First-principles data

Crystal; Symmetry; System; Functional; Remark; Result; observed
HfGeTe; P4/nmm, #129; free holes; r2SCAN+SOC; The undoped crystal's own electrons and holes change the coefficient by 10 μV/K or more up to 10²¹ per cm³ at 300 K, up to 10²¹ at 600 K and up to 10²¹ at 900 K, and the second set's often at heavier doping and lower temperature too. Those values, of which some even have their sign reversed, hang on the overlap, and on giving electrons and holes the same relaxation time. r2SCAN can close a real gap. HSE06 gives these bands no gap; "thermoelectric power at 600 K and a carrier density of 1e+20 cm⁻³ -5 uV/K; thermoelectric power at 600 K and a carrier density of 1e+21 cm⁻³ 1 uV/K"; -
Y2ZnO4; C2/m, #12; free holes; HSE06+SOC; -; (PF/τ)_max (900 K) 23 ×10¹⁰ W/(m K² s); -
SrGaAlTe4; P4/nbm; -; HSE06+SOC; -; intrinsic electrical conductivity divided by the relaxation time at 600 K 9.3e-06 ×10¹⁸ per Ω m s; -
Ag3AsSe4; I-42m, #121; free holes; HSE06+SOC; -; "(PF/τ)_max (300 K) 15 ×10¹⁰ W/(m K² s); (PF/τ)_max (600 K) 45 ×10¹⁰ W/(m K² s); (PF/τ)_max (900 K) 67 ×10¹⁰ W/(m K² s)"; -
Li4MnTaO6; C2, #5; -; r2SCAN+SOC; -; "Mn orbital moment for magnetization along [101] -0.017 μ_B; orbital moment μ_L of Mn for b-axis magnetisation -0.017 μ_B"; -
amorphous Sc0.8Y0.2O1.5 on monolayer MoS2; -; -; r²SCAN; "a learned potential made the glass; this method failed its lab check"; "density of the dielectric 3.964 g cm⁻³; high-frequency dielectric constant of the insulator 4.059"; -
Ba2AgAu6Ga; R-3m; 197Au Mössbauer spectrum; r²SCAN; -; "ΔE_Q(Au) -2.76 mm/s; V_zz(Au) -25.7 ×10²¹ V/m²; η_Q(Au) 0.30"; -
Ca2ZrNi9; R-3m, #166; -; r2SCAN+SOC; -; "MCA constant -0.037 MJ/m³; MCA energy -0.0042 meV per magnetic atom"; -
MgCN2; R-3m, #166; at 300 kelvin; r²SCAN; -; "κ_ph ∥ a 29 W m⁻¹ K⁻¹; lattice thermal conductivity along the b axis 29 W m⁻¹ K⁻¹; κ_ph ∥ c 30 W m⁻¹ K⁻¹"; -
PdIn6Sn2; Amm2, #38; -; r²SCAN; -; energy above hull (E_hull) 61 meV/atom; -
CaBi2O4; C2/c, #15; free holes; r2SCAN+SOC; The holes are so heavy that they may hop rather than move in bands, which the calculation assumes; "(PF/τ)_max (300 K) 4.5 ×10¹⁰ W/(m K² s); (PF/τ)_max (600 K) 5.3 ×10¹⁰ W/(m K² s); (PF/τ)_max (900 K) 5.6 ×10¹⁰ W/(m K² s)"; -
CoPt2Zn; P4/mmm, #123; -; r²SCAN; -; density of states at the Fermi level with spin-orbit coupling 0.35 per eV per atom; -
Na4NiRuO6; C2, #5; -; r²SCAN; -; "antiferromagnetic transition temperature 97 K; T_MFA 187 K; asymptotic Curie temperature 29 K; magnon bandwidth 94 meV; maximum magnon velocity 11 km/s; min. magnon speed 3.9 km/s"; -
Ir2ZrGe; Cmcm, #63; 193Ir Mössbauer spectrum; r²SCAN; -; "ΔE_Q(Ir) 2.91 mm/s; V_zz(Ir) 17.6 ×10²¹ V/m²; η_Q(Ir) 0.69"; -
Sr2ZnRhO6; P21/c, #14; at 300 kelvin; r²SCAN; -; "wavenumber below which modes carry 50% of the heat in a polycrystal with 100 nm grains 79 cm^-1; wavenumber below which modes carry 90% of the heat in a polycrystal with 100 nm grains 505 cm^-1"; -
Sr3Cu2Sc2O5S2; I4/mmm, #139; structure from r2SCAN relaxation; G0W0@PBE; -; theoretical E_g 3.19 eV; band gap 3.11 eV (powder, diffuse reflectance)
In3AsS3; Cm, #8; -; r2SCAN+rVV10; -; vibrational free energy at 200 K 5 meV/atom; -
Sc8IrSn2; C2/m, #12; 193Ir Mössbauer spectrum; r²SCAN; -; "ΔE_Q(Ir) 1.80 mm/s; V_zz(Ir) 11.7 ×10²¹ V/m²; η_Q(Ir) 0.06"; -
PrBO3; Pnma; Tm on Pr's site, in the growth that favours it most; r2SCAN with HSE06 band edges; -; formation energy with the Fermi level at midgap 0.70 eV; -
IrZnIn2; P63/mmc, #194; 193Ir Mössbauer spectrum; r²SCAN; -; "ΔE_Q(Ir) 0.61 mm/s; V_zz(Ir) 3.96 ×10²¹ V/m²; η_Q(Ir) 0.00"; -
SrAu2Zn9; I41/amd; -; r²SCAN; -; "V_zz(Au) 14.2 ×10²¹ V/m²; η_Q(Au) 0.24; abs(C_Q) for Au 188 MHz; highest Au NQR frequency 95.1 MHz"; -
Ni2IrPt; P4/mmm, #123; 193Ir Mössbauer spectrum; r²SCAN; -; "ΔE_Q(Ir) 1.18 mm/s; V_zz(Ir) 7.64 ×10²¹ V/m²; η_Q(Ir) 0.00"; -
CuGa2AsS2; I-4m2, #119; As vacancy (V_As); HSE; -; "(1+/1-) level relative to the valence band maximum 0.37 eV; (1+/1-) level's depth below the conduction band minimum 0.79 eV"; -
Ag2HgSnTe2S2; C2, #5; Gd replacing Hg (Gd_Hg), under the most favorable growth conditions for the defect; r2SCAN+rVV10 with HSE06 band edges; -; "defect formation energy of the +1 charge state for E_F at the valence band edge 1.29 eV; defect formation energy of the 0 charge state for E_F at the valence band edge 1.94 eV; defect formation energy of the -1 charge state for E_F at the valence band edge 3.10 eV"; -